Computed values

| formula | space group | system | functional | remark | mean atomic volume [Å³/atom] | lab value |
|---|---|---|---|---|---|---|
| Cd8Te3Se5 | Cm, no. 8 | - | rVV10 | - | 30.3 | - |
| H2TeNF5 | P21, no. 4 | - | PET-OMAD-S+D3(BJ) (machine-learned potential) | - | 12.7 | volume = 12.69 Å³/atom (160 K, diffraction) |
| Ti2GaSi | P63/mmc | - | DFT (PBEsol) | - | 16.7 | - |
| Cu6BiSbSe8 | Amm2, no. 38 | +3.6% (001) biaxial strain | r2SCAN meta-GGA | - | 23.5 | - |
| InB5N3P3 | Cm | - | PET-OMAD-S (machine-learned potential) | - | 11.2 | - |
| In3GaAs4 | Amm2 | +4.5% biaxial strain in the (001) plane | HSE06 hybrid DFT | - | 29.9 | - |
| NbRu4Co3 | Cmm2, no. 35 | at 1.5 GPa | CHGNet 0.3.0 (machine-learned potential) | - | 13.1 | - |
| In8N7Sb | P-4m2, no. 115 | - | DFT-LDA | - | 17.0 | - |
| CaFe2Si2 | I4/mmm | -2% uniaxial strain along [001] | HSE06 hybrid DFT | doubtful | 15.4 | - |
| KBaTa2O6 | Fm-3m | - | DFT-LDA | - | 12.8 | - |
| Pt5PdZn4 | P4/mmm, no. 123 | - | BEEF-vdW | - | 15.1 | - |
| Zr6C | P-31m | - | MS0 | - | 21.1 | - |
| Cs3SO4F | I4/mcm, no. 140 | - | DFT (PBEsol) | - | 20.7 | - |
| Sr2Zn3Al5 | P-4m2 | -1.5% biaxial strain in the (110) plane | DFT (PBEsol) | - | 20.2 | - |
| Pd2Cu2Sn | C2/m, no. 12 | +3% (001) biaxial strain | DFT (PBEsol) | - | 14.7 | - |
| K2S3 | Cmc21, no. 36 | under uniaxial strain of +1.6% in the [100] direction | SevenNet-0+D3(BJ) (machine-learned potential) | - | 25.8 | unstrained K2S3 (Cmc21): volume = 27.08 Å³/atom (diffraction) |
| Cs2O | R-3m, no. 166 | - | SevenNet-0 (machine-learned potential) | - | 40.1 | - |
| CoNb6 | I4/mmm, no. 139 | - | GFN1-xTB (tight binding) | - | 17.2 | - |
| Ba2PrRuO6 | P4/mmm, no. 123 | - | DFT (PBEsol) | - | 14.5 | - |
| hcp Ru | - | - | LAK | - | 14.0 | volume = 13.55 Å³/atom (diffraction) |
| RbBe4As3 | P4/mmm, no. 123 | - | BEEF-vdW | - | 18.5 | - |
| KLiHgAs | R3m, no. 160 | - | r2SCAN meta-GGA | - | 26.8 | - |
| Cu4P6N12O | I-43m, no. 217 | - | r2SCAN meta-GGA | - | 11.1 | - |
| BaSi2 | P4332 | at 3 GPa | HSE06 hybrid DFT | - | 24.0 | BaSi2 (P-3m1) at ambient pressure: volume = 25.20 Å³/atom (diffraction) |